Computed values

crystal	symmetry	case	functional	remark	result	expt.
W3MoTe8	Pm	-2% uniaxial strain along [100]	PBE+D3(BJ)	-	lattice constant a 6.154 Å; lattice constant b 3.499 Å; lattice constant c 13.67 Å; density 9.414 g/cm³; mean distance to the nearest neighbour 2.740 Å; shortest distance from Te to its first shell of neighbours 2.713 Å	-
orthorhombic PdNiSi$_{2}$	Pmn2$_{1}$	-	MACE-MPA-0 (machine-learned potential)	-	shear modulus (Hill average) 66.63 GPa; Young's modulus (Hill average) 175.4 GPa	-
cubic CSiO$_{4}$	F$\bar{4}$3m	-	DFT-PBEsol	-	volume 13.5 Å³ per atom	-
rutile SnO$_{2}$	-	-	PBE0@PBE	-	calculated smallest direct gap 3.059 eV	band gap = 3.8 eV (rutile, powder, UV-vis-NIR diffuse reflectance)
monoclinic ZrGeSiS$_{6}$	P2	-	SevenNet-l3i5 (machine-learned potential)	-	energy of formation -0.55 eV per atom	-
ZnSnAsSb	R3m	+2% uniaxial strain along [1-100], other dimensions held	DFT-PBEsol	-	energy relative to the unstrained cell 3.075 meV/atom; uniaxial stress, positive in tension 1.764 GPa	-
trigonal SnSi$_{5}$C$_{6}$	P3m1	-	GFN1-xTB (tight binding)	-	calculated smallest direct gap 2.542 eV	-
sphalerite (ZnS)	-	+2.4% uniaxial strain along [111]	DFT-PBEsol	-	lattice constant a 5.382 Å; density 4.154 g/cm³; mean distance to the nearest neighbour 2.326 Å; shortest distance from Zn to its first shell of neighbours 2.326 Å; longest distance from Zn to its first shell of neighbours 2.344 Å; mean transverse strain -0.562 %	unstrained ZnS (F-43m): a = 5.41 Å (quoted from Landolt-Börnstein); unstrained ZnS (sphalerite, F-43m): density = 4.09 g/cm³
tetragonal Ga$_{4}$PAs$_{2}$Sb	I$\bar{4}$2m	-	DFT-PBE	-	energy of formation -0.30 eV per atom	-
trigonal Al$_{6}$As$_{5}$Sb	P3m1	-0.5% biaxial strain in the (0001) plane	PET-MAD-S 1.6 (machine-learned potential)	-	volume 23.8 Å³ per atom	-
MnMgSe2	R3m	-	MACE-MPA-0 (machine-learned potential)	not the ground state	shear modulus (Hill average) 14.73 GPa; Young's modulus (Hill average) 39.85 GPa; elastic constant C11 70.77 GPa; elastic constant C12 36.52 GPa; elastic constant C13 31.19 GPa; elastic constant C33 66.94 GPa	-
theta-Ga$_{2}$Cu	-	-	DFT-r2SCAN	-	lowest optical phonon at the zone centre (negative if imaginary) 67.99 cm⁻¹	-
rhombohedral ordered Hf$_{0.5}$Zr$_{0.5}$O$_{2}$	R$\bar{3}$m	-	DFT-PBEsol	-	hole mass (harmonic mean over directions) 0.704 m_e	-
tetragonal CrNb$_{4}$N$_{5}$	I4/mmm	-	DFT-PBEsol	not the ground state	energy of formation -1.04 eV per atom	-
hexagonal InSe	P6$_{3}$/mmc	-	r²SCAN+D4	-	volume 25.1 Å³ per atom	-
Sn$_{2}$SiGeSe$_{8}$	-	nanosheet, +2.4% biaxial strain in its plane	PW91	-	energy relative to the unstrained cell 11.42 meV/atom; mean in-plane stress, positive in tension 1.866 N/m	-